DFT results

We ran PBEsol on the Nb-Mo-Pt compound NbMo2Pt (P4_2/mmc) and found that its volume is 16 Å³ per atom.

We ran PET-OMat-S (machine-learned potential) on YBi2O4F (P4/mmm) and found that its volume is 16 Å³ per atom.

We ran PBEsol on the Au-Ga compound AuGa2 (Fm-3m) (ε_[001] = +3%, uniaxial) and found that its volume is 19 Å³ per atom. Experimentally, unstrained AuGa2 (Fm-3m) has a volume of 18.57 Å³/atom (diffraction).

When wurtzite ZnO (P63mc) (at 12 GPa) is calculated with PBE, the volume is 11 Å³ per atom. Experiment gives ZnO (P63mc) at ambient pressure a volume of 11.80 Å³/atom (diffraction).